Simulation summary

AgAlSiS₄ in I-4, No. 82, biaxial ε_∥ = -0.5%, (001) plane
functional: M06-HF
calculated smallest direct gap: 9.193 eV

Cu2AlGaS4 in I-4
functional: SCAN
calculated smallest direct gap: 1.633 eV

Ba2SrZnS4 in P2/m
functional: GW (G0W0 from r2SCAN)
calculated smallest direct gap: 2.939 eV

monoclinic lanthanum niobate, biaxial ε_∥ = +2%, (010) plane
functional: r2SCANh
calculated smallest direct gap: 5.160 eV
measured: LaNbO4 (C2/c): optical gap = 4.35 eV (from a fit that allows for excitons, at an unstated temperature, by diffuse reflectance, on a powder)

CsKBe2Br6 in Cm, +1.5% biaxial strain in the (100) plane, other dimensions held
functional: MN12-SX
calculated smallest direct gap: 4.812 eV

K₂LiGaF₆ in Fm-3m, No. 225
functional: DFT (PBEsol)
calculated smallest direct gap: 6.430 eV

SiSSe in C2/m, No. 12, at 1 GPa
functional: RS-DDH
calculated smallest direct gap: 4.229 eV

NaAu₂PSe₄ in I222, No. 23, at 1.5 GPa
functional: PBEsol+D3(BJ)
calculated smallest direct gap: 0.991 eV

Ca₂TaNO₃ in Cmcm, No. 63
functional: evGW0@PBEsol
calculated smallest direct gap: 2.168 eV

chalcopyrite zinc silicon arsenide in I-42d, No. 122, at 1.5 GPa
functional: PBEsol+D3
calculated smallest direct gap: 0.946 eV
measured: ZnSiAs2 (chalcopyrite, I-42d) at ambient pressure: smallest direct gap = 2.13 eV (300 K, A transition, pseudodirect material)

Lu₂S₂Te in Immm, No. 71
functional: HSE06 hybrid DFT
calculated smallest direct gap: 2.950 eV

CdP2 in I4122
functional: DD-r2SCANH
calculated smallest direct gap: 2.189 eV
measured: CdP2 (P43212): band gap = 2.06 eV (single crystal, 300 K)

ordered Ge₀.₆₂₅Si₀.₃₇₅ in R3m, No. 160, uniaxial strain ∥ [11-20]: +2.4%, transverse dimensions constant
functional: SCAN+rVV10
calculated smallest direct gap: 0.604 eV

cesium magnesium bromide in P6₃/mmc, No. 194, fixed CsMgI₃ cell
functional: B3LYP
calculated smallest direct gap: 5.069 eV

Cd₃STe₂ in Imm2, No. 44
functional: MS2
calculated smallest direct gap: 0.797 eV

α-cristobalite silica
functional: HSE06 hybrid DFT
calculated smallest direct gap: 7.417 eV
measured: SiO2 (P42/mnm): optical gap = 8.75 eV (single crystal, 290 K, optical absorption threshold)

ceria (CeO2) in Fm-3m
functional: DD-r2SCANH
calculated smallest direct gap: 3.412 eV
measured: smallest direct gap = 3.27 eV (cubic fluorite, powder, UV-vis absorption)

ordered TcAs₁.₅P₂.₅ in P1, No. 1
functional: AM05+U
calculated smallest direct gap: 0.304 eV

Ag₂CaSnCl₆ in R3, No. 146
functional: DFT (PBEsol)
calculated smallest direct gap: 2.834 eV

MgHgZn₂Te₄ in P3m1, No. 156, biaxial ε_∥ = -3%, (0001) plane
functional: TASK
calculated smallest direct gap: 1.514 eV

ScBi₂SbS₆ in P1, No. 1, ε_[001] = +1.2%, uniaxial
functional: r2SCAN meta-GGA
calculated smallest direct gap: 2.091 eV

MgCd₂Zn₂O₅ in R3m, No. 160
functional: HSE06 hybrid DFT
calculated smallest direct gap: 1.782 eV

MgCd₃SSe₃ in R3m, No. 160
functional: HSE06 hybrid DFT
calculated smallest direct gap: 1.844 eV

Rb₂SCl₆ in Fm-3m, No. 225, uniaxial strain ∥ [111]: +1%, transverse dimensions constant
functional: DFT (PBEsol)
calculated smallest direct gap: 2.349 eV

B₅P₂As₂Sb in R3m, No. 160
functional: DFT (PBEsol)
calculated smallest direct gap: 1.653 eV

ScInAl₂N₄ in C2/m, No. 12, at 6 GPa
functional: HSE06 hybrid DFT
calculated smallest direct gap: 3.296 eV

magnesium germanium nitride in R3m, No. 160, (10-10) in-plane biaxial strain of +3%, no out-of-plane cell relaxation
functional: N12-SX
calculated smallest direct gap: 1.332 eV
measured: MgGeN2 (Pna21): band gap = 4.28 eV (film, optical transmittance)

Be₂CuInTe₄ in I-42m, No. 121, fixed Be₂CuGaTe₄ cell
functional: HSE06 hybrid DFT
calculated smallest direct gap: 2.172 eV

Cs4Ca2Te3S in Cm, +3% shear strain between [001] and [010]
functional: SCAN
calculated smallest direct gap: 2.909 eV

NbRhPb in F-43m, No. 216
functional: rSCAN
calculated smallest direct gap: 1.220 eV

GaAlTeS in P3m1, No. 156, biaxial ε_∥ = -2.4%, (0001) plane
functional: HSE06+D3(BJ)
calculated smallest direct gap: 1.602 eV

niobium pentoxide in C2/m, No. 12, ε_[100] = +1.6%, uniaxial
functional: AM05
calculated smallest direct gap: 2.730 eV
measured: unstrained Nb2O5 (orthorhombic, Pbam): band gap = 3.5 eV